Simulation summary

Co2 Ga5 Ge1 (Pnnm)
functional: r2SCAN
theoretical density: 7.25 g/cm^3
formation energy ΔEcp relative to the most competing phases: 78 meV per atom
cohesive energy Ec: 3.53 eV per atom
DOS at EF: 0.54 per eV per atom

Cd2 Pt1 Zn2 (Pn-3m)
functional: r2SCAN
ΔEf: -0.22 eV per atom

chromium diboride (P6_3/mmc)
functional: PBE
bulk modulus K: 267 GPa
experiment: CrB2 (P6/mmm): bulk modulus 240.2 GPa (single crystal, 300 K, rectangular parallelepiped resonance)

B1 Co4 Y1 (P6/mmm), no spin
functional: r2SCAN
theoretical density: 7.86 g/cm^3
cohesive energy Ec: 4.94 eV per atom
DOS at EF: 1.08 per eV per atom

Li2 Ni1 O8 W2 (P-1)
functional: r2SCAN
theoretical density: 7.09 g/cm^3
formation energy ΔEcp relative to the most competing phases: -7 meV per atom
cohesive energy Ec: 5.80 eV per atom

Cl1 Si1 Th1 (P-3m1)
functional: optB86b-vdW
net magnetic moment μ: 0.00 μB per atom

Au1 Bi1 Sr1 (P6_3mc)
functional: r2SCAN
ΔEf: -0.85 eV per atom

Cl1 N1 Ta1 (Pmmn), compare: mixture
functional: PBE
volume per atom (PBE): 20.35 A^3/atom
PBE formation energy: -1.179 eV per atom

Ca2 H4 Ru1 (Cmcm)
functional: r2SCANh
theoretical minimum direct energy gap: 1.34 eV
theoretical density: 3.36 g/cm^3
formation energy ΔEcp relative to the most competing phases: 42 meV per atom

nickel(II) chromate (Cmcm)
functional: PBE
ΔEf: -1.45 eV per atom

K2Be3Se4 (Ibam)
functional: r2SCAN
ΔEf: -1.12 eV per atom

Al1 C2 O6 Rb1 (R-3m)
functional: r2SCAN+rVV10
net magnetic moment μ: 0.00 μB per atom

Li6 Mn4 Sb5 (I-4)
functional: PBE
largest site-resolved magnetic moment: 3.94 μ_B
saturation magnetization: 0.00 T
Fermi-level spin polarization magnitude: 0.0 %
FM stabilisation energy against the most favourable competing order: -52 meV per magnetic atom

Cu3Re4O12 (Im-3)
functional: r2SCAN
net magnetic moment μ: 0.00 μB per atom

SrP2O6 (C2)
functional: DD-r2SCANH with spin-orbit coupling
DD-r2SCANH minimum direct gap minus fundamental gap: 0.12 eV

Ac1 Lu1 O6 W1 (P6_322)
functional: r2SCAN
net magnetic moment μ: 0.00 μB per atom

Ag1 Ba2 In1 Te4 (I-42m)
functional: HSE06
theoretical minimum direct energy gap: 1.90 eV

Au1 C2 Cs1 (P4/mmm)
functional: HSE06
ΔEf: 0.17 eV per atom

O5 P1 Sb1 (C2/c)
functional: r2SCAN
theoretical density: 4.43 g/cm^3
formation energy ΔEcp relative to the most competing phases: -105 meV per atom
cohesive energy Ec: 4.82 eV per atom

Sr2MgPoO6 (R-3)
functional: r2SCAN
theoretical density: 6.29 g/cm^3
formation energy ΔEcp relative to the most competing phases: -32 meV per atom
cohesive energy Ec: 4.74 eV per atom

K2 Mo3 Te6 W3 (P2_1/m)
functional: r2SCAN+rVV10
theoretical density: 5.29 g/cm^3
formation energy ΔEcp relative to the most competing phases: 101 meV per atom
cohesive energy Ec: 4.67 eV per atom

lithium vanadyl arsenate (Cmme)
functional: r2SCAN+U
remark: the magnetic order is undecided
largest site-resolved magnetic moment: 0.71 μ_B
saturation magnetization: 0.12 T
FM stabilisation energy against the most favourable competing order: 0.0 meV per magnetic atom

Bi1 Li2 Rb1 (Fm-3m)
functional: r2SCAN
atomic volume: 26.9 A^3/atom

LuNiAl2 (Cmcm)
functional: r2SCAN
atomic volume: 16.7 A^3/atom

Mn2 N6 Th3 (I4/mmm)
functional: r2SCAN
largest site-resolved magnetic moment: 2.66 μ_B
saturation magnetization: 0.00 T
Fermi-level spin polarization magnitude: 0.0 %
FM stabilisation energy against the most favourable competing order: -309.8 meV per magnetic atom

Mg1 Mn19 O20 (I-4)
functional: r2SCAN+U
largest site-resolved magnetic moment: 4.00 μ_B
saturation magnetization: 0.11 T
FM stabilisation energy against the most favourable competing order: -173 meV per magnetic atom

rhodium(III) oxide hydroxide (Pmn2_1), no spin
functional: optB86b-vdW
theoretical density: 6.81 g/cm^3

sodium tetrathiovanadate (P-42_1c)
functional: HSE06
theoretical VBM–CBM gap: 1.99 eV

Be1 I4 Mg1 (I4_1/a)
functional: r2SCAN
net magnetic moment μ: 0.00 μB per atom

Ga1 H2 Rb1 (Pnma)
functional: an optimally tuned hybrid (PBE-based)
tuned SR EXX fraction: 35.5 %
Wannier spread Ω of the orbital used for tuning: 4.98 Å²

Cl6 Ni1 V1 (R-3)
functional: r2SCAN+rVV10
ΔEf: -1.26 eV per atom

Co1 Fe1 O5 P1 (C2/c)
functional: HSE06
ΔEf: -2.02 eV per atom